{"compound": "cubic Nb6IrNi", "space_group": "Pm-3, No. 200", "method": "LDA", "electronic DOS in a window of about ±0.2 eV centered on the Fermi energy [states/eV per atom]": 0.798}
{"compound": "tetragonal Hf4CuGa", "space_group": "I422, No. 97", "system": "on the lattice of Ta4CuGa", "method": "r²SCAN", "electronic DOS in a window of about ±0.2 eV centered on the Fermi energy [states/eV per atom]": 0.983}
{"compound": "palmierite-type Sr3V2O8", "system": "+3% biaxial strain in the (10-10) plane, other dimensions held", "method": "r²SCAN", "strain energy [meV atom⁻¹]": 16.73, "avg. in-plane stress (+ = tension) [GPa]": 5.760}
{"compound": "trigonal Ba2H2O2ClBr", "space_group": "P3m1, No. 156", "method": "r2SCAN+SOC", "calculated energy gap [eV]": 5.04}
{"compound": "tetragonal Ca2OPo", "space_group": "P4/nmm, No. 129", "method": "LDA", "lowest zone-center optical phonon frequency (negative if imaginary) [cm^-1]": 46.77}
{"compound": "rhombohedral VMoF6", "space_group": "R-3, No. 148", "system": "+0.75% uniaxial strain along [11-20]", "method": "HISS", "calculated energy gap [eV]": 3.78}
{"compound": "tetragonal ZrMo5Ge2", "space_group": "P-4m2, No. 115", "method": "r2SCAN+SOC", "electronic DOS in a window of about ±0.2 eV centered on the Fermi energy [states/eV per atom]": 0.460}
{"compound": "monoclinic PbGe", "space_group": "C2/m, No. 12", "system": "at 2 GPa", "method": "r²SCAN", "a-axis lattice constant [Å]": 14.51, "b-axis lattice constant [Å]": 4.422, "cell parameter along the c axis [Å]": 7.682, "ρ [g/cm^3]": 7.646, "average nearest-neighbor distance [Å]": 2.575, "⟨dNN⟩ (Pb site, 4-fold coordination) [Å]": 2.805}
{"compound": "Be2Zn4Se4STe", "space_group": "P1", "method": "PBEsol", "aggregate shear-wave velocity VS [km s⁻¹]": 2.571, "Debye temperature from elastic constants [K]": 310.6}
{"compound": "rhombohedral Y2Ir3Cu", "space_group": "R-3m, No. 166", "method": "MACE-MPA-0 (machine-learned potential)", "mean atomic volume [Å³/atom]": 17.8}
{"compound": "α-V2O5", "space_group": "Pmmn", "method": "PBEsol", "remark": "without LO-TO splitting", "ω_max(Γ) [cm^-1]": 1034, "observed": "highest zone-centre phonon = 992 cm⁻¹ (Raman spectroscopy)"}
{"compound": "InGaS2", "space_group": "P21/m", "method": "MACE-MPA-0 (machine-learned potential)", "mean atomic volume [Å³/atom]": 30.7}
{"compound": "trigonal YScCu2O4", "space_group": "P-3m1, No. 164", "method": "r2SCAN+D3(BJ)", "lowest zone-center optical phonon frequency (negative if imaginary) [cm^-1]": 42.02, "mean electronic dielectric constant ε∞": 5.107, "zero-frequency electronic refractive index (directional average)": 2.260, "linear birefringence (e-ray index minus o-ray index)": -0.174}
{"compound": "cubic Nb6GaBi", "space_group": "Pm-3, No. 200", "method": "HSE06", "electronic DOS in a window of about ±0.2 eV centered on the Fermi energy [states/eV per atom]": 1.122}
{"compound": "trigonal Al3Co2", "space_group": "P-3m1, No. 164", "method": "optB88-vdW", "ΔHf [eV per atom]": -0.50}
{"compound": "trigonal ZrSn2S3Se3", "space_group": "P3m1, No. 156", "system": "on the lattice of ZrPt2S3Se3", "method": "rVV10", "remark": "without LO-TO splitting", "ω_max(Γ) [cm^-1]": 336}